DFT results

- CoPtFe (#107): PBE average DOS within approximately ±0.2 eV of the Fermi level 0.900 states/eV per atom, Fermi velocity averaged over the Fermi surface 3.329 10⁵ m/s, spin polarization ratio near the Fermi energy -58.21 %, max. atomic spin moment ms 2.836 μB, orientationally averaged unscreened plasma frequency 5.797 eV, ωp (basal plane) 6.139 eV
- Ru₂FeV (#225), at the lattice parameters of Ru₂FeSn: r2SCAN average DOS within approximately ±0.2 eV of the Fermi level 0.350 states/eV per atom, Fermi velocity averaged over the Fermi surface 3.698 10⁵ m/s, spin polarization ratio near the Fermi energy -28.36 %, max. atomic spin moment ms 3.495 μB
- Ba2NbRuO6 (Fm-3m): PBE average DOS within approximately ±0.2 eV of the Fermi level 0.344 states/eV per atom, spin polarization ratio near the Fermi energy -84.86 %, max. atomic spin moment ms 0.761 μB
- PbGeNAs (#156): r2SCAN average DOS within approximately ±0.2 eV of the Fermi level 0.313 states/eV per atom
- PtReS₄ (#10), at 4 gigapascals: PBE average DOS within approximately ±0.2 eV of the Fermi level 0.523 states/eV per atom
- FeNiP (#6), -2% (010) biaxial strain: PBE (remark: doubtful) average DOS within approximately ±0.2 eV of the Fermi level 0.393 states/eV per atom, spin polarization ratio near the Fermi energy -50.22 %, strain energy 9.638 meV per atom
- W₂MoGeSi₅ (#8): WC average DOS within approximately ±0.2 eV of the Fermi level 0.097 states/eV per atom
- TiTaRu₂ (#123), at the lattice parameters of TiWRu₂: r²SCAN+SOC average DOS within approximately ±0.2 eV of the Fermi level 0.729 states/eV per atom, Fermi velocity averaged over the Fermi surface 4.252 10⁵ m/s
- TaWS₂Te₂ (#8), +2% uniaxial deformation along [010]: r²SCAN+D3(BJ) average DOS within approximately ±0.2 eV of the Fermi level 0.537 states/eV per atom, strain energy 4.131 meV per atom, σ (uniaxial, tension positive) 3.083 GPa
- TaWMoS₆ (#156), -1.5% (0001) biaxial strain: rVV10 average DOS within approximately ±0.2 eV of the Fermi level 0.274 states/eV per atom, strain energy 6.930 meV per atom, average in-plane stress (tensile positive) -4.055 GPa
- Mn (Im-3m), at 9 GPa: PBE average DOS within approximately ±0.2 eV of the Fermi level 1.977 states/eV per atom, Fermi velocity averaged over the Fermi surface 2.836 10⁵ m/s, spin polarization ratio near the Fermi energy 42.86 %, max. atomic spin moment ms 0.711 μB; vs experiment: Mn (α, I-43m) at ambient pressure: ordered moment 1.83 μB (for Mn, site II, noncollinear antiferromagnetic state, Freeman-Watson form factor, neutron diffraction)
- Cs2Sn2PtS4 (Fmmm): PBE average DOS within approximately ±0.2 eV of the Fermi level 0.643 states/eV per atom
- Hf2Ti7 (Amm2), +3% uniaxial strain along [100]: WC average DOS within approximately ±0.2 eV of the Fermi level 0.943 states/eV per atom
- Fe2CuNi5 (Pmmm): PW91 average DOS within approximately ±0.2 eV of the Fermi level 0.746 states/eV per atom, spin polarization ratio near the Fermi energy -53.24 %, max. atomic spin moment ms 2.921 μB
- L12 titanium trialuminide: PBEsol average DOS within approximately ±0.2 eV of the Fermi level 0.578 states/eV per atom, polycrystalline shear modulus in the Voigt-Reuss-Hill approximation 74.76 GPa, Young's modulus (Voigt–Reuss–Hill average) 183.5 GPa, energy per atom referenced to the I4/mmm structure 27.09 meV per atom, Poisson's ratio (Voigt–Reuss–Hill average) 0.227, longitudinal sound velocity vl (polycrystalline) 7.806 km/s; vs experiment: TiAl3 (tI8, I4/mmm): shear modulus 93 GPa (polycrystal, average of single-crystal constants), Young's modulus 215.7 GPa (polycrystal, average of single-crystal constants); TiAl3 (I4/mmm): Poisson's ratio 0.16 (single crystal)
- TiWRu2 (P4/mmm): r2SCAN average DOS within approximately ±0.2 eV of the Fermi level 0.669 states/eV per atom, Fermi velocity averaged over the Fermi surface 4.653 10⁵ m/s
- ZrLi (Pm-3m): PBEsol average DOS within approximately ±0.2 eV of the Fermi level 1.017 states/eV per atom, Fermi velocity averaged over the Fermi surface 3.299 10⁵ m/s, polycrystalline shear modulus in the Voigt-Reuss-Hill approximation 23.35 GPa, Young's modulus (Voigt–Reuss–Hill average) 62.11 GPa, single-crystal elastic constant C11 71.07 GPa, single-crystal elastic constant C12 55.86 GPa
- bcc tantalum metal: LAK average DOS within approximately ±0.2 eV of the Fermi level 1.246 states/eV per atom, Fermi velocity averaged over the Fermi surface 5.859 10⁵ m/s
- RuCoNiSi₆ (#44): LDA average DOS within approximately ±0.2 eV of the Fermi level 0.387 states/eV per atom
- C54 titanium disilicide, +1% (001) biaxial strain: PBEsol average DOS within approximately ±0.2 eV of the Fermi level 0.371 states/eV per atom
- WTiO₄ (#65): LAK average DOS within approximately ±0.2 eV of the Fermi level 0.588 states/eV per atom
- Ta2AsP (Imm2), -3% biaxial strain in the (001) plane, other dimensions held: PBE+SOC average DOS within approximately ±0.2 eV of the Fermi level 0.114 states/eV per atom
- TaMo4 (Fmmm): PBE average DOS within approximately ±0.2 eV of the Fermi level 0.531 states/eV per atom
- L21 MnCo₂Si, at 7.5 gigapascals: PBE average DOS within approximately ±0.2 eV of the Fermi level 0.306 states/eV per atom, Fermi velocity averaged over the Fermi surface 5.101 10⁵ m/s, spin polarization ratio near the Fermi energy 99.66 %, max. atomic spin moment ms 2.870 μB; vs experiment: MnCo2Si (Heusler, Fm-3m) at ambient pressure: ordered moment 3.57 μB (for Mn)
- SrPbDySbO₆ (#216): r²SCAN+D3(BJ) average DOS within approximately ±0.2 eV of the Fermi level 0.668 states/eV per atom, spin polarization ratio near the Fermi energy -100 %, max. atomic spin moment ms 4.832 μB
- GdCo₃B₂ (#191), +1.5% uniaxial deformation along [0001]: PBEsol average DOS within approximately ±0.2 eV of the Fermi level 0.585 states/eV per atom, spin polarization ratio near the Fermi energy 0.75 %, max. atomic spin moment ms 6.788 μB, σ (uniaxial, tension positive) 3.141 GPa
- Ni₂MnGa (#225), +4.5% (111) biaxial strain: PBE average DOS within approximately ±0.2 eV of the Fermi level 0.702 states/eV per atom, Fermi velocity averaged over the Fermi surface 4.238 10⁵ m/s, spin polarization ratio near the Fermi energy -37.55 %, max. atomic spin moment ms 3.755 μB; vs experiment: unstrained Ni2MnGa (L2_1, Fm-3m): ordered moment 2.74 μB (for Mn, extrapolated to 0 K, polarised neutron scattering)
- Co₄HfAl₃ (#229): PBE average DOS within approximately ±0.2 eV of the Fermi level 0.514 states/eV per atom, spin polarization ratio near the Fermi energy 48.35 %, max. atomic spin moment ms 0.305 μB
- half-Heusler MgCuSb, -0.75% (001) biaxial strain: AM05 average DOS within approximately ±0.2 eV of the Fermi level 0.139 states/eV per atom, strain energy 0.869 meV per atom, average in-plane stress (tensile positive) -0.927 GPa
- hcp lanthanum (#194), +1% (0001) biaxial strain: LDA average DOS within approximately ±0.2 eV of the Fermi level 1.747 states/eV per atom, Fermi velocity averaged over the Fermi surface 3.782 10⁵ m/s, average in-plane stress (tensile positive) 0.329 GPa
- Ta₆C₂N (#149), -1.5% (0001) biaxial strain: r2SCAN average DOS within approximately ±0.2 eV of the Fermi level 0.278 states/eV per atom
- ScCoO₃ (#99), at 3 gigapascals: PBEsol average DOS within approximately ±0.2 eV of the Fermi level 0.538 states/eV per atom, spin polarization ratio near the Fermi energy -29.34 %, max. atomic spin moment ms 1.424 μB